Simulation summary

Within hybrid DFT (HSE06), barium-site rubidium in scheelite-type barium tungstate (I4_1/a) (substitution level 1/4) is found to have a calculated widest DOS gap near the Fermi level EF of 5.697 eV, a calculated occupied-unoccupied gap of 0.159 eV, a cell spin magnetic moment of 1 μB and a maximum atom-resolved spin moment of 0.198 μB.
A neutral lithium interstitial in LaHCl2 (P6_3/mmc) (supercell of 32 atoms) was studied in HSE06+D3(BJ), where its calculated widest DOS gap near the Fermi level EF equals 5.413 eV and its calculated occupied-unoccupied gap equals 0.000 eV.
Within HSE06+D3(BJ), tellurium-site antimony in ordered W0.5Mo0.5S1.5Te0.5 (R3m) (substitution level 1/4) is found to have a calculated widest DOS gap near the Fermi level EF of 0.418 eV and a calculated occupied-unoccupied gap of 0.000 eV.
TiTa3O6 (R-3) was studied in HISS, where its calculated widest DOS gap near the Fermi level EF equals 1.528 eV and its calculated occupied-unoccupied gap equals 1.528 eV.
Experimentally, undoped ZnTiO3 (R-3) has a band gap of 3.1 eV. Titanium-site chromium in LiNbO3-type zinc metatitanate (substitution level 1/8) was studied in CAM-B3LYP, where its calculated widest DOS gap near the Fermi level EF equals 5.812 eV, its calculated occupied-unoccupied gap equals 5.812 eV, its cell spin magnetic moment equals 2 μB and its maximum atom-resolved spin moment equals 1.723 μB.
Chlorine-site selenium (site 1 of 2) in Na2CdSnCl6 (R3) (substitution level 1/24) was studied in hybrid DFT (HSE06), where its calculated widest DOS gap near the Fermi level EF equals 1.526 eV, its calculated occupied-unoccupied gap equals 1.081 eV, its cell spin magnetic moment equals 1 μB and its maximum atom-resolved spin moment equals 0.275 μB.
A neutral Zn-on-Cd antisite in Mg2CdZnO4 (P-4m2) (32-atom cell) was studied in M06-SX, where its calculated widest DOS gap near the Fermi level EF equals 3.289 eV and its calculated occupied-unoccupied gap equals 3.289 eV.
Tellurium-site sulfur (site 2 of 2) in ordered Cd0.5Hg0.5Se0.25Te0.75 (Amm2) (substitution level 1/12) was studied in hybrid DFT (HSE06), where its calculated widest DOS gap near the Fermi level EF equals 0.540 eV and its calculated occupied-unoccupied gap equals 0.540 eV.
Palladium-site gallium (site 2 of 2) in Na2Pd3O4 (Immm) (substitution level 1/12) was studied in HSE12, where its calculated widest DOS gap near the Fermi level EF equals 1.688 eV and its calculated occupied-unoccupied gap equals 0.000 eV.
When SiO2 (phase not stated) is measured, the band gap is 9.0 eV (300 K). SiO2 (P212121) was studied in GW (G0W0@r2SCAN), where its calculated widest DOS gap near the Fermi level EF equals 8.986 eV and its calculated occupied-unoccupied gap equals 8.986 eV.
Within hybrid DFT (HSE06), selenium-site vanadium in AgGaSe2O8 (C2/m) (substitution level 1/8) is found to have a calculated widest DOS gap near the Fermi level EF of 2.616 eV, a calculated occupied-unoccupied gap of 0.070 eV, a cell spin magnetic moment of 1 μB and a maximum atom-resolved spin moment of 0.400 μB.
Ga7P4AsSb2 (Cm) was studied in rMS-RPBEl, where its calculated widest DOS gap near the Fermi level EF equals 0.600 eV and its calculated occupied-unoccupied gap equals 0.600 eV.
Within hybrid DFT (HSE06), Ti substituting for Zr in ZrF4 (I41/amd) (1 in 8) is found to have a calculated widest DOS gap near the Fermi level EF of 6.185 eV and a calculated occupied-unoccupied gap of 6.185 eV.
BaBe2ZnB2O6F2 (P-3) was studied in hybrid DFT (HSE06), where its calculated widest DOS gap near the Fermi level EF equals 7.266 eV and its calculated occupied-unoccupied gap equals 7.266 eV.
Indium-site silicon in InNbO4 (indium niobate) (Pnc2) (substitution level 1/4) was studied in TM, where its calculated widest DOS gap near the Fermi level EF equals 2.752 eV and its calculated occupied-unoccupied gap equals 0.000 eV.
Within HSE06@PBE, selenium-site sulfur (site 1 of 3) in ordered MoSe0.75Te1.25 (Pm) (substitution level 1/6) is found to have a calculated widest DOS gap near the Fermi level EF of 0.927 eV and a calculated occupied-unoccupied gap of 0.927 eV.
When Sr2SnO4 (Cmce) is measured, the optical gap is 4.6 eV (roughly, at an unstated temperature, by optical absorption). Sr2SnO4 (Cmce) was studied in PBE0, where its calculated widest DOS gap near the Fermi level EF equals 5.403 eV and its calculated occupied-unoccupied gap equals 5.403 eV.
Antimony-site selenium in Al7As5Sb2 (I-4m2) (substitution level 1/4) was studied in rev-vdW-DF2, where its calculated widest DOS gap near the Fermi level EF equals 0.753 eV and its calculated occupied-unoccupied gap equals 0.000 eV.
Within SCAN+rVV10, Na2InBiI6 (R3) is found to have a calculated widest DOS gap near the Fermi level EF of 1.763 eV and a calculated occupied-unoccupied gap of 1.763 eV.
Sodium-site potassium in NaBH3 (P-1) (substitution level 1/12) was studied in PBEsol+D3, where its calculated widest DOS gap near the Fermi level EF equals 4.595 eV and its calculated occupied-unoccupied gap equals 4.595 eV.
Measurements on undoped InSe (P63/mmc) find a band gap of 1.34 eV (12 K, photoluminescence). Selenium-site rhodium in beta-indium monoselenide (substitution level 1/16) was studied in DD-RSH-CAM, where its calculated widest DOS gap near the Fermi level EF equals 0.857 eV, its calculated occupied-unoccupied gap equals 0.236 eV, its cell spin magnetic moment equals 1 μB and its maximum atom-resolved spin moment equals 0.189 μB.
Within GW (G0W0@r2SCAN), a neutral Se vacancy (next to 1 In) in YInSe3 (P3m1) (35-atom cell) is found to have a calculated widest DOS gap near the Fermi level EF of 2.088 eV and a calculated occupied-unoccupied gap of 2.088 eV.
Lanthanum-site hafnium in LaY3O6 (R3) (substitution level 1/4) was studied in RS-DDH, where its calculated widest DOS gap near the Fermi level EF equals 4.716 eV, its calculated occupied-unoccupied gap equals 1.505 eV, its cell spin magnetic moment equals 1 μB and its maximum atom-resolved spin moment equals 0.203 μB.
Mg2Zn5O7 (Imm2) was studied in hybrid DFT (HSE06), where its calculated widest DOS gap near the Fermi level EF equals 2.854 eV and its calculated occupied-unoccupied gap equals 2.854 eV.
Bismuth-site germanium in CaMg2AsBi (P3m1) (substitution level 1/9) was studied in hybrid DFT (HSE06), where its calculated widest DOS gap near the Fermi level EF equals 1.096 eV and its calculated occupied-unoccupied gap equals 0.000 eV.
NaAg3TiSe4 (P-43m) was studied in GAM, where its calculated widest DOS gap near the Fermi level EF equals 1.303 eV and its calculated occupied-unoccupied gap equals 1.303 eV.
Measurements on undoped ZnS (zincblende, F-43m) find a band gap of 3.85 eV (19 K, measured value quoted from literature). Within hybrid DFT (HSE06), Ti substituting for Zn in zinc-blende ZnS (F-43m) (1 in 16) is found to have a calculated widest DOS gap near the Fermi level EF of 1.734 eV, a calculated occupied-unoccupied gap of 1.714 eV, a cell spin magnetic moment of 2 μB and a maximum atom-resolved spin moment of 1.570 μB.
In experiments on undoped CdSe (hexagonal, P63mc), the band gap is 1.74 eV. Cadmium-site tellurium in wurtzite cadmium selenide (substitution level 1/18) was studied in DFT-PBEsol (remark: doubtful), where its calculated widest DOS gap near the Fermi level EF equals 0.557 eV.
Mercury-site zinc in a sheet of ordered Cd0.5Hg0.5Te (substitution level 1/8) was studied in DFT-PBEsol, where its calculated widest DOS gap near the Fermi level EF equals 1.358 eV and its calculated occupied-unoccupied gap equals 1.358 eV.
Rb2ThCl2I4 (C2/m) was studied in DSH, where its calculated widest DOS gap near the Fermi level EF equals 5.384 eV and its calculated occupied-unoccupied gap equals 5.384 eV.
Within WC, neutral antisite gallium on the nitrogen sublattice (next to 1 B) in Ga2BN3 (Imm2) (supercell of 30 atoms) (remark: doubtful) is found to have a calculated widest DOS gap near the Fermi level EF of 0.977 eV.
Within hybrid DFT (HSE06), germanium-site antimony in KGeH3 (potassium germyl) (P2_1/m) (substitution level 1/6) is found to have a calculated widest DOS gap near the Fermi level EF of 1.676 eV, a calculated occupied-unoccupied gap of 0.846 eV and a maximum atom-resolved spin moment of 0.198 μB.